antiperovskite Ba3SnO, +1.5% [001] uniaxial strain; WC; volume: 32 Å³/atom; vs measured: unstrained Ba3SnO (Pm-3m): volume = 32.34 Å³/atom (diffraction)
cubic BaTiO3 (Pm-3m); GGA-PBEsol; calculated smallest direct gap: 1.894 eV; vs measured: band gap = 3.41 eV (thermal gap from high-temperature equilibrium conductivity (above 600 C), conductivity minimum vs PO2)
Zr2CoNi (Amm2), -2% [001] uniaxial strain; TPSS; density of states within about 0.2 eV of the Fermi level: 0.850 states/eV per atom; mean Fermi velocity: 3.019 10⁵ m/s
Sc2VAsO8 (Amm2), +0.75% biaxial strain in the (001) plane; HSE; calculated band gap: 4.9 eV
MgY2Se4 (Fmm2); GGA-PBEsol (remark: doubtful: a label or description may not fit the structure that was computed); energy relative to the I-4 order: -199.6 meV/atom
NaGaTe2 (P-4m2), +1% biaxial strain in the (001) plane, other dimensions held; r²SCAN; median energy of the optical transitions: 4.559 eV; energy relative to the unstrained cell: 1.305 meV/atom; mean in-plane stress, positive in tension: 0.659 GPa
Ta2Ti3 (C2/m); r²SCAN; density: 9.551 g/cm³; mean distance to the nearest neighbour: 2.798 Å; lattice constant a: 10.22 Å; lattice constant b: 3.326 Å; lattice constant c: 7.198 Å; β of the conventional cell: 134.1 °
Ti3TaCd2C2 (P3m1); GAM; formation energy: -0.2 eV/atom
MnFe3 (Pmma); MEAM (force field); shear modulus (Hill average): 78.16 GPa; Young's modulus (Hill average): 201.2 GPa; highest zone-centre vibration of the computed cell: 281.0 cm⁻¹; energy relative to the Fm-3m order: 0.507 meV/atom; Poisson's ratio (Hill average): 0.287; longitudinal speed of sound in a polycrystal: 5.788 km/s
C6H10S2 (P21/c), under biaxial strain of +0.75% in the (001) plane; r²SCAN+D3(BJ); volume: 11 Å³/atom
Sn2H2Cl4 (P21/c); HSE; calculated smallest direct gap: 4.367 eV
Ta3Mo2Rh (P4/mmm); PBEsol+DMFT; largest lasting moment of a d shell in the paramagnet: 0.071 μB; largest instantaneous moment of a d shell: 1.697 μB; mass enhancement of the quasiparticles: 1.069
Rb2NaFeBr6 (Fm-3m); GGA-PBEsol (remark: not the ground state); bulk modulus: 20 GPa
BiTe (Fm-3m); OFR2; density of states within about 0.2 eV of the Fermi level: 0.789 states/eV per atom; mean Fermi velocity: 11.84 10⁵ m/s
EuCd (Pnma); GGA-PBEsol; density of states within about 0.4 eV of the Fermi level: 3.074 states/eV per atom; spin polarisation near the Fermi level: 75.61 %; shear modulus (Hill average): 8.00 GPa; Young's modulus (Hill average): 21.97 GPa; largest spin moment on one atom: 6.933 μB; Poisson's ratio (Hill average): 0.373
La2NiPtO6 (C2/m), FM configuration; r²SCAN; net magnetic moment: 0.2 μB/atom
LuCuCdAs2 (P3m1); GGA-PBEsol; formation energy: -0.6 eV/atom
Mg2Ru3O8 (C2/m); HSE; net magnetic moment: 0.3 μB/atom
Ti6CoPt (I4/mmm), under biaxial strain of -1% in the (001) plane; HSE; calculated band gap: 0.0 eV
MnAu4 (C2/m); WC (remark: not the ground state); density of states within about 0.4 eV of the Fermi level: 0.374 states/eV per atom; largest spin moment on one atom: 4.011 μB; vs measured: MnAu4 (I4/m): ordered moment = 4.15 μB (for Mn)
In2GaN3 (P-4m2); GFN1-xTB (tight binding) (remark: without LO-TO splitting); highest zone-center phonon frequency: 472 cm-1
Fe5Co5PtNi (Imm2); MACE-MPA-0 (machine-learned potential); formation energy: 0.0 eV/atom
MnGeO2 (Cmc21); rev-vdW-DF2; net magnetic moment: 0.0 μB/atom
Au4In3Sn3 (P2/c); r²SCAN; volume: 24 Å³/atom
L12 CrPt3 (Pm-3m), under biaxial strain of +1.5% in the (110) plane; GGA-PBEsol; density: 18.06 g/cm³; mean distance to the nearest neighbour: 2.699 Å; shortest distance from Pt to its first shell of neighbours: 2.699 Å; longest distance from Pt to its first shell of neighbours: 2.770 Å; strain normal to the (110) plane: -1.102 %
C22H18N4O6S2 (P21/c), +1.5% [100] uniaxial strain; CAM-B3LYP (remark: doubtful: the k-mesh, or the interpolation on it, may be too coarse); calculated smallest direct gap: 4.495 eV
Ni2CuGa (P4/mmm); DFT-LDA; volume: 11 Å³/atom
AgSbF4 (P4/mmm); LAK; hole mass (harmonic mean over directions): 1.650 m_e; median energy of the optical transitions: 7.726 eV
Nb2Ru5 (R-3m); PET-OMAD-S (machine-learned potential); lowest optical phonon at the zone centre (negative if imaginary): 30.94 cm⁻¹
Ga3Se2S (P3m1), under biaxial strain of +1.5% in the (0001) plane; HSE06+D3; mean electron effective mass: 0.21 m_e
Hf2MoMn3 (R-3m); optPBE-vdW; volume: 15 Å³/atom
Nb3Mo2VC2N4 (Cm); HSE12s; calculated band gap: 0.0 eV